First-principles data

BN (P-6m2) (+1% (0001) biaxial strain) was studied in rev-vdW-DF2 (remark: without LO-TO splitting), where its top optical phonon equals 1291 cm-1. Measurements on unstrained BN (hexagonal, P63/mmc) find a highest zone-centre phonon of 1370 cm⁻¹ (Lorentz oscillator parameters from literature infrared data). Ga3AlAs4 (P-4m2) (-1% (001) biaxial strain) was studied in r2SCAN+D3(BJ) (remark: without LO-TO splitting), where its top optical phonon equals 397 cm-1. CdNbSb2 (P3m1) was studied in MACE-MPA-0 (machine-learned potential) (remark: without LO-TO splitting), where its top optical phonon equals 167 cm-1. Within DFT-PBE, BaNCOCl (P21/m) (remark: without LO-TO splitting) is found to have a top optical phonon of 2211 cm-1. Within DFT (LDA), CdInS2Cl (P2/m) (remark: without LO-TO splitting) is found to have a top optical phonon of 350 cm-1. Within PET-OMat-S (machine-learned potential), Cr3TaCN3 (P3m1) (remark: without LO-TO splitting) is found to have a top optical phonon of 703 cm-1. Sc3AlN4 (C2/m) ([100], [010] shear strain component = +2.25%) was studied in DFT-PBE (remark: without LO-TO splitting), where its top optical phonon equals 655 cm-1. Al2Co (P-3m1) was studied in RPBE (remark: without LO-TO splitting), where its top optical phonon equals 382 cm-1.